Simulation summary

Mg4La2PtZn [Amm2, #38] by AM05 -> near-Fermi-level density of states (DOS, window half-width ≈ 0.2 eV) 0.623 states/eV per atom
Cu2CoSn [F-43m] by DFT-PBEsol -> formation energy per atom 0.1 eV/atom
C6Al2Cl10N2S4 [P-1] by HSE06+D3(BJ) -> computed minimum vertical band gap 1.473 eV
tin(IV) sulfide (SnS2) [Fd-3m, #227], at p = 3 GPa by DFT (LDA) -> me* 0.38 m0
α-tetrafluoromethane [C2/c, #15], at p = 1 GPa by r²SCAN+D3(BJ) (remark: doubtful: two programs disagree under rVV10) -> directional harmonic mean hole mass ⟨1/mh*⟩⁻¹ 6.954 m0
Ti3MoSi4 [Pmmm, #47] by PET-MAD-S 1.6 (machine-learned potential) -> volume 14 Å3/atom
cobalt(III) fluoride (CoF3) [Pm-3m, #221] by DFT-PBEsol -> volume 13 Å3/atom [lab value: CoF3 (R-3c): volume = 12.09 Å³/atom (diffraction)]
Sc8Co4SnSb3 [Cm, #8] by PET-OMat-S (machine-learned potential) -> volume 19 Å3/atom
Fe2Pd3 [Cmcm, #63], up-up-down-down magnetic structure by DFT-r2SCAN -> magnetization M 0.0 μ_B/atom
Hf2NbVO8F2 [Cm, #8], at p = 2 GPa by DFT-PBEsol (remark: doubtful) -> directional harmonic mean hole mass ⟨1/mh*⟩⁻¹ 6.892 m0
Au2ZnGeS4 [Pmn2_1, #31] by DFT-HSE06 -> computed minimum vertical band gap 2.041 eV
Ru6Ag6CuNi3 [Fmm2, #42], shear strain of +4.5% between the [001] and [100] directions by DFT-HSE06 -> near-Fermi-level density of states (DOS, window half-width ≈ 0.4 eV) 0.594 states/eV per atom
Cd3Zn2Se2Te3 [Imm2, #44] by r²SCANh -> computed band gap 1.6 eV
BaSrAgAs [F-43m, #216] by AM05 -> formation energy per atom -0.8 eV/atom
cubic hafnium dioxide [Fm-3m, #225] by HSEsol -> computed band gap 5.3 eV [lab value: HfO2 (phase not stated): band gap = 5.55 eV]
Ta5Mn4Ni [P4/mmm, #123] by PET-OMat-S (machine-learned potential) -> G_Hill 83.58 GPa, Young's modulus (Voigt–Reuss–Hill average) 223.2 GPa, C11 380.9 GPa, C12 136.2 GPa, C13 163.7 GPa, C33 339.1 GPa
Sc4In3N7 [I4/mmm, #139], (001)-plane biaxial strain: -1% by DFT-r2SCAN -> volume 12 Å3/atom
gold trichloride (AuCl3) [P2_1/c, #14], +3% (001) biaxial strain, out-of-plane dimension fixed by HSE06@PBE -> computed band gap 2.5 eV
MoVS3Se [Pm, #6], using the HfVS3Se cell parameters by DFT (LDA) -> near-Fermi-level density of states (DOS, window half-width ≈ 0.2 eV) 0.696 states/eV per atom
GaSb3S3Te3 [Pm, #6], -1.5% strain along the [010] axis, no transverse cell relaxation by rev-vdW-DF2 -> reflectance at 589 nm 60.25 %, refractive index at a wavelength of 589 nm 4.428, 589 nm extinction coefficient 3.885, refractive index at a wavelength of 193 nm 1.347, 193 nm extinction coefficient 1.714
RhRu4Ni3 [P2/m, #10] by DFT-PBEsol -> near-Fermi-level density of states (DOS, window half-width ≈ 0.2 eV) 1.340 states/eV per atom, G_Hill 150.0 GPa, Young's modulus (Voigt–Reuss–Hill average) 383.7 GPa, Poisson's ratio (Voigt–Reuss–Hill average) 0.279, longitudinal wave velocity of the polycrystalline aggregate 6.548 km/s, isotropic aggregate VS 3.627 km/s
GeSi4C [P3m1, #156] by r²SCAN+rVV10 -> ρ 3.187 g/cc, average nearest-neighbor distance 2.133 Å, unit cell dimension a 3.351 Å, cell length c 21.11 Å, average distance from the Ge site to the atoms in its nearest-neighbour shell 2.263 Å
RbFeF6 [R-3m, #166] by DFT-HSE06 -> me* 3.31 m0
TaTcIrAl [P-43m, #215] by optB88-vdW (remark: doubtful: it includes the strain energy of another functional's geometry) -> formation energy per atom -0.7 eV/atom
FeCo3Pd [P-1, #2], ε_[010] = +0.5%, uniaxial by DFT-r2SCAN -> near-Fermi-level density of states (DOS, window half-width ≈ 0.4 eV) 0.794 states/eV per atom, electron spin polarization in an energy window around EF -68.59 %, maximum atom-resolved spin moment 2.971 μ_B
NdY2O4Cl [P4/mmm] by DFT-PBEsol -> formation energy per atom -3.3 eV/atom
chromium ditelluride (CrTe2) [Pnnm, #58] by DFT-PBEsol (remark: not the ground state) -> formation energy per atom -0.1 eV/atom
Ga2AlB2P5 [R3m, #160], R3m ordered phase, 14% dissimilar pairs by DFT-r2SCAN -> volume 17 Å3/atom
delafossite copper(I) ferrite by SCAN -> maximum atom-resolved spin moment 4.116 μ_B [lab value: ordered moment = 4.4 μB (for Fe, by neutron diffraction)]
CuVF6 [R-3] by DFT-PBEsol -> volume 12 Å3/atom
platinum trifluoride (PtF3) [P321, #150] by DFT-r2SCAN -> near-Fermi-level density of states (DOS, window half-width ≈ 0.4 eV) 0.367 states/eV per atom
Fe2Pt7 [P-31m, #162], ε_[0001] = +1%, uniaxial by DFT-PBEsol -> unit cell dimension a 4.731 Å, cell length c 6.724 Å, ρ 18.82 g/cc, average nearest-neighbor distance 2.678 Å, d_min(Fe–first shell) 2.676 Å, first-shell Fe bond distance (max.) 2.731 Å